| compound | symmetry | system | method | remark | result | measured |
|---|---|---|---|---|---|---|
| CdCa₂Se₂F₂ | P-4m2 | - | HSE | - | computed lowest direct bandgap 3.002 eV | - |
| CuPtLa₂ | Amm2 | - | HSE | without LO-TO splitting | ω_max(Γ) 133 cm⁻¹ | - |
| BiIn₃ZnTe₄ | P1 | - | HSE | without LO-TO splitting | ω_max(Γ) 178 cm⁻¹ | - |
| Au₃W | Pmmm | - | r²SCAN | - | formation energy per atom 0.39 eV atom⁻¹ | - |
| K2HSBr | P21/m | - | GGA-PBEsol | - | vt (polycrystal) 1.652 km/s; ΘD (elastic) 182.5 K | - |
| AlIn₄As₄Sb | R3m | - | B1WC | - | computed energy band gap 0.39 eV | - |
| ZrS₂ | R-3m | - | optB88-vdW | - | computed energy band gap 0.95 eV | ZrS2 (P-3m1): band gap 1.82 eV |
| PtRhRuV | Pmmm | - | r²SCAN | - | density of states N(E) averaged over approximately EF ± 0.2 eV 0.535 states/eV per atom; mean carrier speed at the Fermi energy 5.016 10⁵ m/s; ħω_p (directional average) 5.494 eV; direction-averaged resistivity scaling figure of merit (ρ0λ) 10.05 10⁻¹⁶ Ω m² | - |
| AuSn2 | Pnnm | - | r²SCAN | - | unit-cell parameter a 5.448 Å; unit-cell edge length b 6.973 Å; cell length c 4.001 Å; density 9.492 g/cm^3; average nearest-neighbor distance ⟨dNN⟩ 2.736 Å | AuSn2 (Pbca): density 10.168 g/cm³ (296.9 K, specific gravity of alloy at this composition) |
| Co2AgAl3 | P4/mmm | - | HSE12 | - | density of states N(E) averaged over approximately EF ± 0.2 eV 0.259 states/eV per atom | - |
| BiLi₂Rb₄Sb | Amm2 | - | BEEF-vdW | - | formation energy per atom -0.44 eV atom⁻¹ | - |
| TlLiCs₂Cl₆ | Fm-3m | +1.5% biaxial strain in the (001) plane, other dimensions held | DFT-LDA | - | computed energy band gap 1.42 eV | - |
| LaY2TiO | P4/mmm | - | SCAN+rVV10 | - | density of states N(E) averaged over approximately EF ± 0.2 eV 1.182 states/eV per atom | - |
| Cu2Al2SeS3 | C2 | +1% uniaxial strain along [010] | GGA-PBEsol | - | mean atomic volume 18.8 Å³/atom | - |
| 9R-BaRuO3 | R-3m | -1.2% uniaxial strain along [11-20] | GGA-PBEsol | - | strain energy 0.903 meV per atom; uniaxial stress (tension positive) -1.803 GPa | - |
| AlSb | P6₃/mmc | - | PET-MAD-S 1.6 (machine-learned potential) | - | mean atomic volume 23.4 Å³/atom | AlSb (F-43m): volume 28.86 Å³/atom (diffraction) |
| MgSiN2 | Cm | - | GGA-PBEsol | - | formation energy per atom -1.14 eV atom⁻¹ | - |
| Pb₂AcKSe₄ | I4/mmm | - | optB86b-vdW | - | mean atomic volume 30.7 Å³/atom | - |
| TiNbZr₂Si₄ | Pm | - | DFT-LDA | doubtful: it includes the strain energy of another functional's geometry | formation energy per atom -0.85 eV atom⁻¹ | - |
| ZnSiN₂ | R3m | - | rev-vdW-DF2 | - | electron band mass 0.22 m_0 | - |
| In₂CuAsSe₂ | I-4m2 | -3% biaxial strain in the (001) plane | HSE | - | computed lowest direct bandgap 0.597 eV; strain energy 11.35 meV per atom; mean in-plane stress σ∥ (positive = tensile) -2.385 GPa | - |
| ordered Hg₀.₅Zn₀.₅Te | P-4m2 | - | HISS | - | computed energy band gap 1.20 eV | - |
| Ga₂Fe₂YC | P4/mmm | -3% biaxial strain in the (001) plane | GGA-PBEsol | - | mean atomic volume 12.7 Å³/atom | - |
| ZrTi2Pd | P4/mmm | - | r²SCAN | - | ab-plane ρ × λ 10.05 10⁻¹⁶ Ω m²; out-of-plane (c-axis) ρλ product 16.82 10⁻¹⁶ Ω m² | - |
| AlPt₂Ta | P4/mmm | - | RPA@r2SCAN | - | formation energy per atom -0.81 eV atom⁻¹ | - |
| Pd₃MoTi₂Ge₃ | Amm2 | - | r²SCAN | doubtful | electron-phonon coupling constant λ 0.806; electron MFP at 300 K 0.902 nm | - |
| CuAgBa₂Te₂F₂ | P-4m2 | - | GGA-PBEsol | - | mean clamped-ion dielectric constant 6.813; long-wavelength refractive index n∞ averaged over polarisation directions 2.610 | - |
| SnGeSeTe | P2₁/m | +2% uniaxial strain along [010], other dimensions held | r2SCAN+rVV10 | - | strain energy 2.440 meV per atom; uniaxial stress (tension positive) 1.363 GPa | - |
| W₃HfTa | I4mm | - | r²SCAN | doubtful | c-axis Drude plasma frequency 4.909 eV | - |
| LaCN2F | Cmcm | - | PET-OMAD-S (machine-learned potential) | - | modulus of rigidity (Hill average) 29.64 GPa; Young's modulus E in the Hill approximation 80.08 GPa; Hill-averaged Poisson ratio 0.351; longitudinal wave speed cL in a polycrystal 5.102 km/s; vt (polycrystal) 2.446 km/s; ΘD (elastic) 345.9 K | - |
| Ag₃K₃As₂ | R-3m | - | GGA-PBEsol | doubtful | low-frequency dielectric constant 14.0 | - |
| Al₂Ni₃AgHf₂ | P-4m2 | - | r²SCAN | - | density 9.769 g/cm^3; average nearest-neighbor distance ⟨dNN⟩ 2.644 Å; unit-cell parameter a 4.333 Å; cell length c 6.291 Å; mean Ag-site bond distance (CN = 8) 2.729 Å | - |